1. alpha-GeSe in Pnma, #62: GGA-PBE volume 24.6 Å³ per atom; vs experiment: volume = 22.57 Å³/atom (diffraction)
2. rhombohedral WCl₆ in R-3, #148: revPBE+D3 volume 25.2 Å³ per atom; vs experiment: volume = 25.50 Å³/atom (diffraction)
3. monoclinic Hg₃Se₂Br₂ in C2/m, #12, on the r2SCAN+rVV10 structure: HSE06 with spin-orbit coupling calculated least direct gap 2.39 eV; vs experiment: band gap = 2.22 eV (direct)
4. chalcopyrite CuInTe₂, on the r2SCAN+rVV10 structure: r2SCANh calculated least direct gap 1.01 eV; vs experiment: band gap = 0.97 eV (chalcopyrite, single crystal, 1.1e+17 carriers per cm³, 300 K, n-type, annealed in In, optical absorption)